In the lab, unstrained Cl1 N1 Zn2 (Pna21) shows a band gap of 3.21 eV. Within DFT (PBE), trigonal Cl1 N1 Zn2 (P3m1) (+2% equibiaxial strain in (0001)) (remark: doubtful: the gap is so narrow that the bands may be crossed or inverted) is found to have a calculated lowest direct bandgap of 0.048 eV. Mg2Zn5O7 (R3m) (at 16 GPa) was studied in HSE06 hybrid DFT, where its calculated lowest direct bandgap equals 2.901 eV.